(0001) Hf2CO2 surface (P-3m1) | r2SCAN meta-GGA | ionization energy: 5.2 eV
(0001) HfLu2O4I2 surface (P-3m1) | r2SCAN+D4 | ionization energy: 5.6 eV
(0001) Be3Ba2O5 surface (P321) | r2SCAN+rVV10 | ionization energy: 3.3 eV
Au3ScO6 (P-3m1), (0001) surface | r2SCAN+rVV10 | ionization energy: 7.1 eV
(100) half-Heusler BiPdLa surface | r2SCAN+rVV10 | ionization energy: 3.6 eV
Mg2BeCl6 (P-31m), (2-1-12) surface | r2SCAN+rVV10 | ionization energy: 7.8 eV
(0001) BaK2O2 surface (P-3m1) | r2SCAN+rVV10 | ionization energy: 1.5 eV
(010) TlCl3 surface (Cmcm) | r2SCAN+rVV10 | ionization energy: 8.1 eV
(100) NbCsO3 surface (P-1) | r2SCAN+rVV10 | ionization energy: 4.0 eV
(001) PbOF surface (P-4m2) | r2SCAN meta-GGA | ionization energy: 5.6 eV
(0001) 2H-WS2 surface (P63/mmc) | r2SCAN+rVV10 | ionization energy: 5.5 eV [lab value: WS2 (R3m): ionisation energy = 5.74 eV (film, 1 layer)]
(001) InBeF3 surface (Pnma) | r2SCAN+rVV10 | ionization energy: 6.0 eV